formula, space group, case, method, remark, result, observed
HfSiO4, P-421m, -, PBEsol, -, electron band mass 1.57 m₀, -
Ge5Si, P3m1, -, PET-OMat-S (machine-learned potential), without LO-TO splitting, highest optical phonon frequency at Γ 379 cm^-1, -
RbOs2O6, Fd-3m, -, PBEsol, -, atomic volume 14.5 Å^3/atom, "volume = 14.37 Å³/atom (300 K, diffraction)"
Pb2SSe, R-3m, uniaxial strain ∥ [1-100]: -1.5%, PET-MAD-S 1.6 (machine-learned potential), -, atomic volume 28.0 Å^3/atom, -
NdCo4B, P6/mmm, -, PBE, -, atomic volume 12.8 Å^3/atom, volume = 12.84 Å³/atom (diffraction)
zinc-blende CdS, F-43m, at 2 GPa, r²SCAN, -, electron band mass 0.15 m₀, CdS (phase not stated) at ambient pressure: electron mass = 0.2 m_e (isotropic)
CdFeNb2O7, Ima2, -, PBE+U, -, atomic volume 13.3 Å^3/atom, -
Fe2CuS4, Fd-3m, under 1.5 GPa pressure, AM05, -, D(E) averaged from about 0.4 eV below to about 0.4 eV above E_F 0.938 states/eV per atom; spin polarization P close to the Fermi level -62.11 %; maximum atom-resolved spin moment 1.253 Bohr magnetons, -
Fe2BSb, P21, +2.25% (001) biaxial strain, r²SCAN, -, total magnetic moment per atom 1.03 μB per atom, -
GeSi3O8, Fmm2, under 3 GPa pressure, HSE06@PBE, -, calculated band-gap energy 6.82 eV, -
AlGaIn2O6, Cm, +2% (001) biaxial strain, r²SCAN, -, electron band mass 0.24 m₀, -
SrPbTi2O6, P4/mmm, -, PBEsol, -, calculated minimum direct band gap 2.059 eV, -
Ge6SiC5, Cm, under 12 GPa pressure, PBEsol, -, atomic volume 12.2 Å^3/atom, -
CuLiBr2, -, "ultrathin sheet, +1% in-plane uniaxial strain perpendicular to the shortest lattice vector", HSE06+D3(BJ), -, calculated band-gap energy 4.04 eV, -
SrCaNF, R3m, +1% (0001) biaxial strain, PBEsol, -, strain component in the direction normal to (0001) -0.692 %, -
VWS2Te2, P3m1, +4.5% (0001) biaxial strain, PBE+D3(BJ), -, electronic density of states at the Fermi level N(E_F) 0.435 states/eV per atom; spin polarization P close to the Fermi level -72.50 %; maximum atom-resolved spin moment 0.677 Bohr magnetons; E(ε) − E(0) 46.04 meV per atom; ⟨σ_∥⟩ (tension positive) 7.705 GPa, -
Zr2HfS6, P-3m1, -, HSE06@PBE, -, calculated minimum direct band gap 2.680 eV, -
RbPbBr3, Pm-3m, at 2 GPa, LDA, without LO-TO splitting, highest optical phonon frequency at Γ 157 cm^-1, -
Ga2RbCsBrCl5, Imm2, -, PBEsol, -, calculated density 3.618 g/cm3; avg. NN distance r_NN 2.692 Å; cell parameter a 7.280 Å; lattice constant b 7.323 Å; cell length c 10.59 Å; mean distance between the gallium site and the 6 closest atoms 2.604 Å, -
BiTiSr2O6, Fm-3m, -, PBEsol, -, formation energy from the elements -2.48 eV atom⁻¹, -
AlGaInSb3, P3m1, uniaxial strain ∥ [11-20]: +1.2%, r²SCAN, doubtful: the gap is so narrow that the bands may be crossed or inverted, calculated band-gap energy 0.12 eV, -
Sn2Ge3Si3, Cm, -, PET-MAD-S 1.6 (machine-learned potential), -, frequency of the lowest Γ-point optical mode (negative values denote imaginary frequencies) 55.36 cm^-1, -
NiSi, Pmmn, +3.6% uniaxial strain along [010], PBE, -, atomic volume 11.7 Å^3/atom, unstrained NiSi (Pnma): volume = 12.10 Å³/atom (diffraction)
PtCo, Pm-3m, -, PBEsol, doubtful: the cell is unstable against strain in DFT, single-crystal elastic constant C11 129.9 GPa; single-crystal elastic constant C12 299.1 GPa; single-crystal elastic constant C44 143.6 GPa, -